{"compound": "Fe3Al", "space_group": "Fm-3m", "system": "Ni substituting for Al, 1 in 8", "method": "DFT (PBEsol)", "substitution energy [eV]": 1.1}
{"compound": "Sn₂SSe₃", "space_group": "Cm, monoclinic", "system": "isolated sheet, 1-layer slab", "method": "PBEsol+D3", "remark": "doubtful", "electron affinity (EA) [eV]": 5.3}
{"compound": "HfIr3B4", "space_group": "P-3", "system": "neutral Ir vacancy, 48-atom cell, from the pure elements", "method": "r2SCAN meta-GGA", "formation energy [eV]": 2.5}
{"compound": "MnGa₂O₄", "space_group": "C2/m, monoclinic", "system": "(010) surface plane, 7.5 Å thick", "method": "vdW-DF-cx", "remark": "not the ground state", "total magnetic moment per atom [μB per atom]": 0.7}
{"compound": "Ti4CuBi2", "space_group": "I4/mcm", "system": "(101) surface, 8.7 Å film", "method": "HISS", "N(E) within ~0.2 eV of EF [states/eV per atom]": 0.476}
{"compound": "Rb₄Mg₄BiAs₃", "space_group": "I4mm, tetragonal", "method": "r2SCAN+D4", "remark": "doubtful: it includes the strain energy of another functional's geometry", "mixing energy relative to RbMgAs and RbMgBi in the P4/nmm structure [meV per atom]": 19.02}
{"compound": "Ag2HgGeS3Se", "space_group": "Cm", "method": "DFT (PBEsol)", "modulus of rigidity (Hill average) [GPa]": 16.46, "Hill Young's modulus EH [GPa]": 45.11, "polycrystalline Poisson's ratio ν (Hill average)": 0.370, "longitudinal acoustic velocity (polycrystalline average) [km s⁻¹]": 3.667, "polycrystalline transverse sound velocity [km s⁻¹]": 1.663, "Debye characteristic temperature from elastic data [K]": 195.8}
{"compound": "Al₂In₂PAsSb₂", "space_group": "Amm2, orthorhombic", "method": "WC", "remark": "doubtful: the gap is so narrow that the bands may be inverted", "CBM effective mass [m₀]": 0.08}
{"compound": "WC-type MoC", "system": "substitutional boron impurity at the carbon site, site fraction 1/18", "method": "r2SCAN+SOC", "N(E) within ~0.4 eV of EF [states/eV per atom]": 0.250}
{"compound": "Mg₃Cd₂HgS₆", "space_group": "P3m1, trigonal", "system": "substitutional gallium impurity at the mercury site, site fraction 1/4", "method": "r2SCAN+D4", "remark": "doubtful: the moment doesn't fit the electron count, so bands are partly filled on this k-mesh", "calculated largest Eg near the Fermi energy [eV]": 1.575, "calculated energy separation between the highest filled and lowest empty states [eV]": 0.000}
{"compound": "SrLaCu₂As₂", "space_group": "P3̄m1, trigonal", "method": "optPBE-vdW", "N(E) within ~0.4 eV of EF [states/eV per atom]": 0.358}
{"compound": "Au₄In₅Sn₃", "space_group": "Fmm2, orthorhombic", "system": "neutral vacant indium site (site 1 of 3), 24-atom cell, chemical potentials of the pure elements", "method": "SOGGA", "formation energy [eV]": 1.0}
{"compound": "MnAu₅Cu₆", "space_group": "Immm, orthorhombic", "system": "(001) surface plane, 5.9 Å thick", "method": "SevenNet-0 (machine-learned potential)", "surface formation energy [J/m²]": 1.0}
{"compound": "Sn₂MnTe₄", "space_group": "C2/m, monoclinic", "system": "(100) surface plane, 13.5 Å thick", "method": "DFT-LDA", "calculated Eg [eV]": 0.0}
{"compound": "ZnGaNO", "space_group": "Pmc2₁, orthorhombic", "method": "DFT (PBEsol)", "a-axis length [Å]": 3.203, "b [Å]": 5.586, "c-axis length [Å]": 5.209, "density ρ [g/cc]": 5.883, "average distance from each atom to its closest neighbor [Å]": 1.919, "average distance between O and its 4 nearest neighbours [Å]": 2.004}
{"compound": "In₂TaNbO₈", "space_group": "P2, monoclinic", "method": "SevenNet-0 (machine-learned potential)", "formation enthalpy [eV per atom]": -2.3}
{"compound": "YSeF", "space_group": "P6₃/mmc, hexagonal", "system": "(112̄0) surface plane, 7.9 Å thick", "method": "r2SCAN meta-GGA", "electron affinity (EA) [eV]": 3.2}
{"compound": "Au₈Ag₃Al₂", "space_group": "Cmmm, orthorhombic", "system": "(010) surface plane, 14.9 Å thick", "method": "DFT (PBEsol)", "remark": "doubtful", "N(E) within ~0.2 eV of EF [states/eV per atom]": 0.265}
{"compound": "Mg₂HgZnSe₄", "space_group": "I4̄2m, tetragonal", "system": "(100) surface plane, 5.9 Å thick", "method": "DFT (PBEsol)", "IP [eV]": 5.8}
{"compound": "BaPdS₂", "space_group": "Cmcm, orthorhombic", "system": "(110) surface plane, 11.3 Å thick", "method": "HSE06 hybrid DFT", "surface formation energy [J/m²]": 0.3}
{"compound": "SrZnGa₂Sn", "space_group": "Imm2, orthorhombic", "system": "neutral interstitial tin, supercell size: 25 atoms", "method": "DFT (PBEsol)", "N(E) within ~0.4 eV of EF [states/eV per atom]": 0.326}
{"compound": "YbP", "space_group": "Fm3̄m, cubic", "observed": "a = 5.542 Å (rock salt (NaCl type), single crystal, 300 K, X-ray diffraction)", "method": "r2SCAN meta-GGA", "a-axis length [Å]": 5.601}
{"compound": "Mg₂La₃Ga₉", "space_group": "C2/m, monoclinic", "method": "r2SCAN meta-GGA", "N(E) within ~0.4 eV of EF [states/eV per atom]": 0.345}
{"compound": "Cs3Li3As2", "space_group": "R-3m", "system": "neutral Cs vacancy (18-fold site), 32-atom cell, from the pure elements", "method": "PET-OMat-S (machine-learned potential)", "formation energy [eV]": 0.8}
{"compound": "Y₂Pt₄InAl", "space_group": "P3̄m1, trigonal", "method": "PET-MAD-S 1.6 (machine-learned potential)", "incompressibility [GPa]": 123}
{"compound": "CaMg₂Pt", "space_group": "Pnma, orthorhombic", "method": "r2SCAN meta-GGA", "a-axis length [Å]": 7.914, "b [Å]": 7.929, "c-axis length [Å]": 5.675}
{"compound": "BeCu₂I₄", "space_group": "I4̄2m, tetragonal", "system": "(101) surface plane, 15.8 Å thick", "method": "HISS+SOC", "calculated Eg [eV]": 4.1}
{"compound": "Zr₄ZnN₃", "space_group": "P6₃/mmc, hexagonal", "system": "neutral vacant zirconium site (6-fold site), supercell size: 48 atoms", "method": "r2SCAN meta-GGA", "mean outward NN displacement Δr around the defect [Å]": 0.110, "maximum displacement of a host atom from its unrelaxed position [Å]": 0.122}
{"compound": "YCu3Ga2", "space_group": "P63/mmc", "system": "Si substituting for Ga, 1 in 12", "method": "HSE06 hybrid DFT", "N(E) within ~0.4 eV of EF [states/eV per atom]": 0.352}
{"compound": "NaLiNb₂Se₄", "space_group": "P3̄m1, trigonal", "system": "(101̄0) surface plane, 12.1 Å thick", "method": "DFT (PBEsol)", "work function [eV]": 4.2}
{"compound": "Zr4MnRh3", "space_group": "P4/mmm", "system": "Ta substituting for Zr (8-fold site), 1 in 16", "method": "DFT (PBEsol)", "N(E) within ~0.4 eV of EF [states/eV per atom]": 0.815}
{"compound": "Ra2SrCd6As6", "space_group": "P-31m", "method": "r2SCAN meta-GGA", "CBM effective mass [m₀]": 0.05}